DFT results

Co4PtNi [P6/mmm] by GGA-PBEsol => magnetic moment 1.32 μB/atom
tetragonal Ga2Se2S [#109] by r²SCAN => volume 27.6 Å³/atom
monoclinic LaYTa2O8 [#8], superlattice with a 1 + 1 repeat by HSE => volume 13.4 Å³/atom
rhombohedral CsScTe2 [#166] by GGA-PBEsol => calculated band gap 0.68 eV
rhombohedral AlSbGa2Se4Te2 [#160], superlattice with a 2 + 2 repeat by r²SCAN+D3(BJ) => formation energy -0.46 eV/atom
tetragonal NbSiAs [#129] by PET-OMat-S (machine-learned potential) => volume 16.4 Å³/atom [experiment: volume = 16.04 Å³/atom (diffraction)]
GeScBiS2Te2 [Pmm2], 2 + 2 superlattice by r²SCAN => density 5.236 g/cm³, mean distance to the nearest neighbour 2.601 Å, lattice constant a 5.548 Å, lattice constant b 6.004 Å, lattice constant c 12.30 Å, mean distance from Sc to its 6 nearest neighbours 2.830 Å
tetragonal BaPtRuGe2 [#119] by GGA-PBEsol => volume 20.8 Å³/atom
cubic ordered BaMg0.75Cd0.25 [#229] by PET-OMat-S (machine-learned potential) => volume 41.2 Å³/atom
tetragonal ordered ZnS0.5Te0.5 [#122] by HSE => calculated band gap 2.42 eV [experiment: ZnS0.5Te0.5 (alloy): band gap = 2.36 eV]
monoclinic Fe3Co3Pt2 [#11], superlattice with a 2 + 2 repeat by WC => magnetic moment 1.66 μB/atom
trigonal ordered Hf0.5Zr0.5NiAuAl [#164], superlattice with a 2 + 2 repeat by r²SCAN+rVV10 => calculated band gap 0.00 eV